According to DFT (r2SCAN), CdPbS2 (space group R-3m, no. 166) has a volume of 23.3 Å³/atom.
According to DFT (r2SCAN), AgAl2Li2 (space group R-3m, no. 166) has a volume of 15.2 Å³/atom.
At the DFT (r2SCAN) level, Cu3Sn6Y2 (space group I4mm, no. 107) shows a volume of 22.4 Å³/atom.
According to DFT (r2SCAN), B4Fe5La2 (space group C2/m, no. 12) has a volume of 13.3 Å³/atom.
At the DFT (r2SCAN) level, TaPd3Au2 (space group Cmmm) shows a volume of 16.0 Å³/atom.
At the DFT (r2SCAN) level, B4FeIr2Rh2Y2 (space group Fmmm, no. 69) shows a volume of 13.1 Å³/atom.
According to r²SCAN+rVV10, C15H17NO (space group P2_1, no. 4) has a volume of 8.8 Å³/atom.
At the r²SCAN+rVV10 level, C18H11BrN3O4Re (space group P-1, no. 2) shows a volume of 11.2 Å³/atom.
At the DFT (r2SCAN) level, Ac2Cs3LaO6 (space group C2/m, no. 12) shows a volume of 22.3 Å³/atom.
According to r²SCAN+rVV10, F2IRbTl2 (space group P2_1/m, no. 11) has a volume of 28.3 Å³/atom.
At the r²SCAN+rVV10 level, CaY2Sb2 (space group P4/mbm) shows a volume of 28.5 Å³/atom.
According to DFT (r2SCAN), AgInPdRh (space group F-43m, no. 216) has a volume of 16.2 Å³/atom.
According to DFT (r2SCAN), AuBaLaO3 (space group Cmcm, no. 63) has a volume of 20.4 Å³/atom.
At the r²SCAN+rVV10 level, RbMnPS4 (space group I4/mcm) shows a volume of 30.1 Å³/atom.
At the DFT (r2SCAN) level, Hf4InC2Te (space group P-6m2) shows a volume of 17.6 Å³/atom.
At the DFT (r2SCAN) level, InLa3Sn4 (space group Fmm2, no. 42) shows a volume of 29.7 Å³/atom.
At the DFT (r2SCAN) level, FePtSc2 (space group P4/mmm, no. 123) shows a volume of 17.1 Å³/atom.
At the r²SCAN+rVV10 level, RbGaAl2I8 (space group P-3) shows a volume of 41.6 Å³/atom.
At the r²SCAN+rVV10 level, SrScSb (space group I4/mmm) shows a volume of 30.0 Å³/atom.
At the DFT (r2SCAN) level, Ga6LaMg2 (space group Immm, no. 71) shows a volume of 20.5 Å³/atom.
At the DFT (r2SCAN) level, Au8Pd4Sr (space group I4/mmm, no. 139) shows a volume of 18.4 Å³/atom.
At the r²SCAN+rVV10 level, Tl3Pb2CeTe6 (space group C2/m) shows a volume of 34.7 Å³/atom.
According to DFT (r2SCAN), Pd2SiY6 (space group P-62m, no. 189) has a volume of 25.6 Å³/atom.
At the r²SCAN+U level, Cl6LiNa2Ti (space group P1, no. 1) shows a volume of 22.5 Å³/atom.
According to DFT (r2SCAN), Ba3Mg2Zn3 (space group Cmcm, no. 63) has a volume of 32.9 Å³/atom.
According to r²SCAN+rVV10, C16H10BrNO3 (space group P-1, no. 2) has a volume of 10.1 Å³/atom.
At the r²SCAN+rVV10 level, Nb3S4 (space group P-3m1, no. 164) shows a volume of 17.1 Å³/atom.
According to r²SCAN+U, Br2I4NpRb2 (space group C2/m, no. 12) has a volume of 43.5 Å³/atom.
At the DFT (r2SCAN) level, IrNiSc2 (space group P4/mmm, no. 123) shows a volume of 16.2 Å³/atom.
At the r²SCAN+U level, Cu2F8GaSr (space group P-1, no. 2) shows a volume of 13.3 Å³/atom.
At the r²SCAN+U level, CeH2CP2O6 (space group C2/m, no. 12) shows a volume of 11.8 Å³/atom. Experimentally, CeH2CP2O6 (C2/m) has a volume of 12.24 Å³/atom (296 K, diffraction).
At the DFT (r2SCAN) level, FeCo4Pt5 (space group Pmmm) shows a volume of 13.5 Å³/atom.